Calculated properties

| Formula | Space group | Case | Theory | V/N [Å^3/atom] | measured |
|---|---|---|---|---|---|
| Al2AuInP4 | Pmm2, No. 25 | [010] axis strained uniaxially by -2.4% | MACE-MPA-0 (machine-learned potential) | 22.0 | - |
| BiAlAg6 | Pmm2, No. 25 | - | MACE-MPA-0 (machine-learned potential) | 19.4 | - |
| ZrHf3CN3 | Pm, No. 6 | [100] axis strained uniaxially by +1.6% | DFT-PBEsol | 11.8 | - |
| RuTaBa2O6 | P4/mmm, No. 123 | - | DFT-PBEsol | 13.2 | - |
| In4Cu3 | I4/mmm, No. 139 | -1.5% isotropic strain within the (100) plane | DFT-PBEsol | 18.6 | - |
| Pt2Pd2Fe3Mn | P4mm, No. 99 | - | PET-OMat-S (machine-learned potential) | 14.2 | - |
| ordered InSe0.75S0.25 | P3m1, No. 156 | - | PBEsol+D3 | 27.5 | - |
| ordered CdS0.5Se0.5 | P-4m2, No. 115 | +4.5% isotropic strain within the (001) plane | DFT-PBEsol | 26.9 | - |
| Ni3Pd4Co3 | Cm, No. 8 | - | DFT-PBEsol | 12.3 | - |
| ordered Mg0.75Zn0.25O | P4/mmm, No. 123 | - | DFT (LDA) | 9.2 | - |
| InSb | P4/mmm, No. 123 | - | PET-MAD-S 1.6 (machine-learned potential) | 28.6 | InSb (F-43m): volume 33.98 Å³/atom (diffraction) |
| AlB5As6 | Amm2, No. 38 | - | PBE+D3(BJ) | 18.6 | - |
| ZrHf2GeO8 | Amm2, No. 38 | - | DFT-PBEsol | 10.7 | - |
| Ag6Mg | I4/mmm, No. 139 | - | PET-OMat-S (machine-learned potential) | 18.0 | - |
| Ru3OsP8 | C2/m, No. 12 | - | DFT-PBEsol | 14.4 | - |
| TaAlO4 | Cmc2_1, No. 36 | +2.25% isotropic strain within the (001) plane | DFT-PBEsol | 12.1 | unstrained TaAlO4 (C2/m): volume 11.73 Å³/atom (diffraction) |
| ordered Na0.5Li0.5GeTaO5 | C2, No. 5 | - | DFT-PBEsol | 12.5 | - |
| MoTiN | I4_1md, No. 109 | - | DFT-PBE | 12.2 | - |
| hexagonal close-packed Cd | - | - | revPBE | 23.9 | volume 21.59 Å³/atom (diffraction) |
| IrPdSi | P-62m, No. 189 | - | DFT (r2SCAN) | 14.1 | - |
| MoIrO5 | Amm2, No. 38 | - | MACE-MPA-0 (machine-learned potential) | 13.6 | - |
| ordered Si0.5Ge0.5 | P-6m2, No. 187 | -1.6% isotropic strain within the (0001) plane | GFN1-xTB (tight binding) | 22.7 | - |
| Ti3WCN3 | P3m1, No. 156 | [11-20] axis strained uniaxially by +1% | CHGNet 0.3.0 (machine-learned potential) | 10.2 | - |
| tausonite (TiSrO3) | - | [110] axis strained uniaxially by +0.8% | rigid-ion Morse (force field) | 12.1 | unstrained TiSrO3 (Pm-3m): volume 11.91 Å³/atom (diffraction) |